{"compound": "Hg2Si2O5", "space_group": "C2, no. 5", "method": "HSE06", "calculated band gap [eV]": 4.3}
{"compound": "TbAgS2", "space_group": "P-421m, no. 113", "method": "HSE06", "remark": "4f levels left out", "calculated band gap [eV]": 2.2}
{"compound": "CeZnAsN", "space_group": "P4/nmm, no. 129", "method": "r2SCAN", "calculated band gap [eV]": 0.4}
{"compound": "PrPd2H2", "space_group": "P6/mmm, no. 191", "method": "r2SCAN", "remark": "4f levels left out", "calculated band gap [eV]": 0.0}
{"compound": "LiCdBS3", "space_group": "Cc, no. 9", "method": "HSE06", "calculated band gap [eV]": 3.9}
{"compound": "BaIBr (barium bromide iodide)", "space_group": "Pnma, no. 62", "method": "HSE06", "calculated band gap [eV]": 4.4, "expt.": "band gap 5.58 eV (measured exciton peak)"}
{"compound": "CaMgBeN2", "space_group": "C2/m", "method": "HSE06", "calculated band gap [eV]": 2.0}
{"compound": "CrVO4-type indium orthovanadate", "method": "HSE06", "calculated band gap [eV]": 4.7}
{"compound": "VO2(OH) (metavanadic acid)", "space_group": "Cc, no. 9", "method": "HSE06", "calculated band gap [eV]": 3.8}
{"compound": "Na3LuSb2F12", "space_group": "P3", "method": "an optimally tuned hybrid with spin-orbit coupling", "calculated band gap [eV]": 7.9}
{"compound": "HfTi2O3N2", "space_group": "Cmcm", "method": "HSE06", "calculated band gap [eV]": 2.8}
{"compound": "Ba(BF4)F", "space_group": "P3, no. 143", "method": "HSE06", "calculated band gap [eV]": 9.3}
{"compound": "CsAuO", "space_group": "I4/mmm, no. 139", "method": "G0W0 with spin-orbit coupling", "calculated band gap [eV]": 3.0}
{"compound": "HgPt4S5", "space_group": "C2/c, no. 15", "method": "r²SCAN+rVV10", "calculated band gap [eV]": 0.8}
{"compound": "Ca3La2Pd2", "space_group": "C2/c, no. 15", "method": "r2SCAN", "calculated band gap [eV]": 0.0}
{"compound": "SrSb2O6", "space_group": "R32", "method": "HSE06", "calculated band gap [eV]": 2.1, "expt.": "SrSb2O6 (P-31m): band gap 5.0 eV (powder, optical)"}
{"compound": "LiSi2N3", "space_group": "Cmc21, no. 36", "method": "DD-r²SCANH", "calculated band gap [eV]": 7.6, "expt.": "band gap 6.4 eV (powder)"}
{"compound": "BaAlSiH", "space_group": "P3m1, no. 156", "method": "HSE06", "calculated band gap [eV]": 1.2}
{"compound": "Si4O7S", "space_group": "R3m, no. 160", "method": "HSE06", "calculated band gap [eV]": 6.1}
{"compound": "Ge3TeI2Br2", "space_group": "P-3m1", "method": "HSE06", "calculated band gap [eV]": 1.8}
{"compound": "PbBr2", "space_group": "Pnnm", "method": "HSE06", "calculated band gap [eV]": 3.3, "expt.": "PbBr2 (Pnma): band gap 4.23 eV (from exciton spectrum)"}
{"compound": "SrZnGa", "space_group": "P-6m2", "method": "r2SCAN", "calculated band gap [eV]": 0.0}
{"compound": "CsMnBr3 (caesium manganese bromide)", "space_group": "P63/mmc, no. 194", "method": "r²SCAN+U+rVV10", "calculated band gap [eV]": 4.1}
{"compound": "LiSc(SO4)2", "space_group": "R3", "method": "HSE06", "calculated band gap [eV]": 6.7}
{"compound": "Hf2Ti4CN", "space_group": "Immm", "method": "r2SCAN", "calculated band gap [eV]": 0.0}
{"compound": "RbPb2SbTe", "space_group": "R3m", "method": "r²SCAN+rVV10", "calculated band gap [eV]": 0.4}
{"compound": "Li4CdP2", "space_group": "Pmm2, no. 25", "method": "an optimally tuned hybrid with spin-orbit coupling", "calculated band gap [eV]": 2.1}
{"compound": "LiAu3Te2", "space_group": "R-3m, no. 166", "method": "HSE06", "calculated band gap [eV]": 1.9}
{"compound": "TlVO2F2", "space_group": "Pbcm, no. 57", "method": "HSE06", "calculated band gap [eV]": 2.8}
{"compound": "Pb2SnF6", "space_group": "Pcc2, no. 27", "method": "HSE06", "calculated band gap [eV]": 4.4}
{"compound": "Na5Sb2H", "space_group": "R3m, no. 160", "method": "r2SCAN", "calculated band gap [eV]": 1.2}
{"compound": "LaAs2 (lanthanum diarsenide)", "space_group": "Cc, no. 9", "system": "start: r²SCAN", "method": "GW (G0W0 from r²SCAN)", "calculated band gap [eV]": 1.1}